| Compound | Space group | Case | Functional | Remark | Result | measured |
|---|---|---|---|---|---|---|
| ordered Cd₀.₅Zn₀.₅Te | I-42d | - | HSE06 | - | calculated bandgap 1.9 eV | - |
| Sr2Mg7As6 | P-31m | - | HSE06 | - | calculated direct band gap 1.42 eV | - |
| β-yttrium trialuminide | R-3m | - | r2SCAN | - | heat of formation -0.5 eV per atom | YAl3 (P63/mmc): formation enthalpy = -185.6 kJ/mol (Calvet calorimetry) |
| ZnInAl₄As₅Te | Pc | - | a search for surface states (r²SCAN) | - | calculated band gap narrowing due to unoccupied surface states 0.15 eV; calculated extent of occupied surface states into the band gap 0.00 eV; calculated energy range of the band gap covered by surface states 0.16 eV | - |
| ordered AlSb₀.₇₅As₀.₂₅ | P-43m | - | HSE06 | - | calculated direct band gap 1.57 eV | - |
| ordered Cd₀.₂₅Zn₀.₇₅O | P2₁ | - | r2SCAN | - | electronic dielectric permittivity εel (r2SCAN meta-GGA) 4.93 | - |
| B2 ScAl | - | - | r2SCAN | - | calculated bandgap 0.0 eV | - |
| L21 Ni₂FeAl | - | elements: metals | r2SCAN | - | formation energy of the most stable exchange antisite pair 0.17 eV | - |
| palladium dioxide (PdO₂) | Pnnm | - | r²SCAN+rVV10 | - | heat of formation -0.5 eV per atom | - |
| Hf₄AgHg(001) | P4/mmm | - | r²SCAN+rVV10 | - | surface formation energy 1.8 J/m² | - |
| AlTiNbO₆ | I4 | - | PBEsol | - | net magnetic moment μ 0.0 μB/atom | - |
| V₂MnSi₆(100) | C222 | - | r2SCAN | - | surface formation energy 2.0 J/m² | - |
| Ac₃MnSi₅ | Fdd2 | - | r2SCAN | - | largest site-resolved magnetic moment 3.57 Bohr magnetons; magnetisation μ0M 0.20 T; Fermi-level spin polarization magnitude 22 %; ferromagnetic stabilization energy relative to the lowest competing magnetic order 24 meV per magnetic atom | - |
| orthorhombic perovskite NdLuO₃(121) | - | atoms: as cut, against: InP | r2SCAN | 4f levels left out | ionization potential (semilocal DFT) 7.04 eV; χ (semilocal DFT) 2.01 eV; E_CBM − E_CBM(InP) at the semi-local DFT level 2.33 eV; Ev(InP) − Ev at the semilocal DFT level 1.68 eV; semilocal min(CBO, VBO) vs. InP 1.68 eV | - |
| LiTlMg₂Zn₄S₈ | P-42m | - | HSE06 | - | calculated bandgap 2.7 eV | - |
| Li4Ge | I4/m | - | r²SCAN+rVV10 | - | atomic volume 16 Å3/atom | - |
| Li₃Zn₂Be₂Al₃S₁₀ | P2₁ | - | r2SCAN | - | atomic volume 18 Å3/atom | - |
| AlSiO₃ | P-31m | - | HSE06 | - | calculated bandgap 6.8 eV | - |
| SrPdO₃ | Pbca | - | r²SCAN+rVV10 | - | atomic volume 13 Å3/atom | - |
| PaRu2Ge2 | I4/mmm | - | r2SCAN | - | calculated bandgap 0.0 eV | - |
| KIr₄Si₄ | P4/mmm | - | r2SCAN | - | D_calc 11.04 g/cm3; E_hull (compound itself excluded from the hull) 128 meV atom⁻¹; cohesive energy per atom 5.85 eV per atom; D(EF) 0.13 per eV per atom | - |
| FePd₃Pb(001) | I4/mmm | - | r2SCAN | - | workfunction 4.1 eV | - |
| Pt₃B(10-11) | P6₃22 | - | RPBE | - | workfunction 5.2 eV | - |
| Sr2RuMoO8 | I-4 | - | r2SCAN | - | atomic volume 15 Å3/atom | - |
| xenotime-type scandium arsenate(310) | - | - | r2SCAN | - | surface formation energy 0.9 J/m² | - |
| InGaO₃ | R-3 | - | r2SCAN | - | shear elastic modulus 81 GPa; Young's modulus 214 GPa | - |
| KVN₂ | Cmce | - | HSE06 | - | calculated direct band gap 2.42 eV | - |
| Mg6SbPN2 | Fm-3m | - | r2SCAN | - | D_calc 3.53 g/cm3; E_hull (compound itself excluded from the hull) 25 meV atom⁻¹; cohesive energy per atom 3.38 eV per atom | - |
| Cu₂Al₂Te₃Se | P222₁ | - | HSE06 | - | net magnetic moment μ 0.0 μB/atom | - |
| ordered Sr₀.₅Ca₀.₅O₂ | C2 | - | r²SCAN+rVV10 | - | net magnetic moment μ 0.0 μB/atom | - |
| O3-NaCrO2 | R-3m | - | HSE06 | - | calculated direct band gap 4.90 eV; D_calc 4.38 g/cm3; E_hull (compound itself excluded from the hull) -182 meV atom⁻¹ | - |
| Ba₂GaTaO₆(210) | Fm-3m | - | r2SCAN | - | surface formation energy 1.3 J/m² | - |